According to HISS, Ag5Au3(100) surface [#119] (8.1 Å film) has a computed band gap of 0.00 eV.
At the vdW-DF3-opt1 level, the (001) surface of W2Mo5 [I4/mmm] (11.0 Å film) shows a computed band gap of 0.00 eV.
At the WC level, Y2MgCa [#123] shows a computed band gap of 0.00 eV.
According to HSE12, a nanosheet of PtSSe [#12] (4 layers) has a computed band gap of 1.28 eV.
At the HISS level, InAgMg2Se4(010) surface [#8] (8.5 Å film) shows a computed band gap of 2.60 eV.
At the HISS level, K2CsBr3(010) surface [#71] (3.4 Å film) shows a computed band gap of 5.70 eV.
According to PBEsol+DMFT, Sr2RhZn [R3m] has a computed band gap of 0.00 eV.
According to r2SCANh, Zn2CsBO3Cl2 [#155] has a computed band gap of 5.32 eV.
According to DFT-HSE06, the (100) surface of Zr3Fe [Cmcm] (4.9 Å film) has a computed band gap of 0.00 eV.
According to DFT-HSE06, Al4Ni2PtIr [#12] has a computed band gap of 0.00 eV.
According to DFT-HSE06, Sn2Zn2P3Sb [#1] has a computed band gap of 1.06 eV.
According to r2SCAN+D3(BJ), a nanosheet of YHBrI [#160] (2 layers) has a computed band gap of 3.60 eV.
According to BLYP, Ti4HfSc3N8 [#12] has a computed band gap of 0.00 eV.
At the DFT-PBEsol level, a thin (100)-oriented layer of Pd2SrSi2 (about 8 Å thick, with Pt for the outermost Pd) shows a computed band gap of 0.00 eV.
According to HSE06+D3(BJ), WMoS3Se [Cm] has a computed band gap of 1.35 eV.
According to DFT-HSE06, MgCo2Si [#71] has a computed band gap of 0.00 eV.
At the PBEsol+DMFT level, BiNiHf [#51] shows a computed band gap of 0.00 eV.
At the SG4 level, In3NiCa3Ge2(10-10) surface [#189] (6.3 Å film) shows a computed band gap of 0.00 eV.
According to DFT (LDA), Mo2CrWZr2 [#12] has a computed band gap of 0.00 eV.
According to HISS, BeGeN2(100) surface [#33] (10.3 Å film) has a computed band gap of 3.23 eV. Measurements on bulk BeGeN2 (Pmc21) find a band gap of 4.9 eV (powder, diffuse reflectance).
According to r2SCAN+rVV10, Al3ZnMg3Ge2(10-10) surface [#189] (5.8 Å film) has a computed band gap of 0.00 eV.
At the DFT-PBEsol level, VCuK2S4(100) surface [#70] (4.0 Å film) (remark: doubtful: the gap is so narrow that the bands may be crossed or inverted) shows a computed band gap of 0.03 eV.
At the HISS level, BiCoRbCl6(11-20) surface [#149] (13.4 Å film) shows a computed band gap of 4.87 eV.
According to DFT-PBEsol, the (010) surface of AgCuNiSn [Ama2] (8.9 Å film) has a computed band gap of 0.00 eV.
At the WC level, L21 SnPd2Tm shows a computed band gap of 0.00 eV. Experimentally, it has a band gap of 0 eV (D0_3 (BiF3 type), a metal, no gap).
According to DFT-HSE06, Rb2TeBr4I2(101) surface [#87] (19.1 Å film) has a computed band gap of 2.55 eV.
At the rev-vdW-DF2 level, a (001) film of WPd4 (about 8 Å thick, with Ag for the outermost Pd) shows a computed band gap of 0.00 eV.
According to DFT-r2SCAN, the (001) surface plane of manganese dioxide (MnO2) [#227] (8.0 Å film) (remark: not the ground state) has a computed band gap of 0.94 eV. In the lab, bulk MnO2 (β) shows a band gap of 0.26 eV (thermal gap from intrinsic conduction, intrinsic conductivity vs temperature).
According to DFT-HSE06, Co2Mo2W(110) surface [#107] (8.8 Å film) has a computed band gap of 0.00 eV.
According to DFT-HSE06, RuP3(001) surface [#2] (3.6 Å film) has a computed band gap of 0.00 eV.
According to DFT-r2SCAN, NiHf2P(010) surface [#11] (7.1 Å film) has a computed band gap of 0.00 eV.
According to r2SCAN+rVV10, the (010) surface of LaCrS3 [Pnma] (7.5 Å film) has a computed band gap of 0.37 eV.